monoclinic Ga4TeSeS2 (space group Cm) by HSE06+D3(BJ) -> computed smallest direct gap 1.687 eV
orthorhombic BeZn4SeTe4 (space group Imm2), +1.5% biaxial strain in the (100) plane by HSEsol -> computed smallest direct gap 2.095 eV
Ga3Al3P2As4 (space group P3m1) by GGA-PBEsol -> computed smallest direct gap 0.960 eV
Nowotny–Juza LiZnN by PBEsol+D3 -> computed smallest direct gap 0.811 eV; vs observed: band gap 1.98 eV (photoacoustic spectroscopy)
monoclinic SO3 (space group P21/c), +4.5% shear strain between [001] and [010] by optB88-vdW -> computed smallest direct gap 4.794 eV
trigonal CaMg2P2O8 (space group P-3) by RS-DDH -> computed smallest direct gap 9.043 eV
monoclinic AuPO4 (space group C2/c) by DSH+SOC -> computed smallest direct gap 5.320 eV
rhombohedral Ca2BiSbO6 (space group R-3) by HSE -> computed smallest direct gap 4.256 eV
SrPbS2O8 (space group P-3m1) by HSE -> computed smallest direct gap 5.662 eV
ScGaAlN3 (space group P63mc) by HSE -> computed smallest direct gap 4.187 eV
hexagonal NaTaSe2 (space group P-6m2) by HSE -> computed smallest direct gap 1.653 eV
ferroelectric orthorhombic HfO2, +2.4% shear strain between [100] and [010] by HSE -> computed smallest direct gap 6.245 eV; vs observed: unstrained HfO2 (monoclinic, P21/c): smallest direct gap 5.61 eV (powder, 300 K, diffuse reflectance)